{"formula": "Ga3B2NAs4", "sg": "R3m", "case": "on the lattice of Ga3B2NP4", "xc": "HSE06 hybrid DFT", "calculated band gap [eV]": 0.0}
{"formula": "Hf₂SnS₃Se₃", "sg": "P3m1", "xc": "vdW-DF-C09", "calculated band gap [eV]": 0.3}
{"formula": "pyrite-type MgO₂", "case": "+1.5% uniaxial strain along [001]", "observed": "MgO2 (Pa-3): optical gap 4.41 eV (nanostructure, UV-Vis absorption)", "xc": "DD-r2SCANH", "calculated band gap [eV]": 8.9}
{"formula": "AlB₂N₃", "sg": "P4̄m2", "case": "+1.5% biaxial strain in the (001) plane", "xc": "PBEsol+D3(BJ)", "calculated band gap [eV]": 2.2}
{"formula": "Sr2OI2", "sg": "Ibam", "case": "+2% biaxial strain in the (100) plane, other dimensions held", "xc": "DFT (PBEsol)", "calculated band gap [eV]": 3.2}
{"formula": "HfSnPtSe₆", "sg": "R3", "case": "-2.4% biaxial strain in the (0001) plane", "xc": "vdW-DF3-opt2", "calculated band gap [eV]": 0.6}
{"formula": "AgIn2AsS2", "sg": "I-4m2", "xc": "GW (G₀W₀@HSE06)", "calculated band gap [eV]": 0.9}
{"formula": "AlSiP", "sg": "P3m1", "case": "-4.5% uniaxial strain along [0001]", "xc": "evGW0@PBEsol", "calculated band gap [eV]": 1.2}
{"formula": "Mg₃Rh₂Au", "sg": "Cmmm", "xc": "HSE06 hybrid DFT", "calculated band gap [eV]": 0.0}
{"formula": "CsRbAu2", "sg": "P4/mmm", "xc": "r2SCAN+D3(BJ)", "calculated band gap [eV]": 0.8}
{"formula": "Cs3Ag3P2", "sg": "R-3m", "xc": "r2SCAN meta-GGA", "calculated band gap [eV]": 1.8}
{"formula": "BiSbO₄", "sg": "I4₁/a", "xc": "N12", "calculated band gap [eV]": 2.5}
{"formula": "AlN", "sg": "F4̄3m", "case": "+1.5% uniaxial strain along [111], other dimensions held", "observed": "unstrained AlN (zincblende, F-43m): band gap 5.34 eV", "xc": "GLLB-SC", "calculated band gap [eV]": 5.9}
{"formula": "InGa3N3As", "sg": "P3m1", "xc": "HISS", "calculated band gap [eV]": 0.0}
{"formula": "Sr2Al2Si2PN5", "sg": "P1", "xc": "HSE06 hybrid DFT", "calculated band gap [eV]": 3.8}
{"formula": "D019 Fe₃Sn", "sg": "P6₃/mmc", "case": "+0.5% uniaxial strain along [1-100]", "xc": "HSE12", "calculated band gap [eV]": 0.0}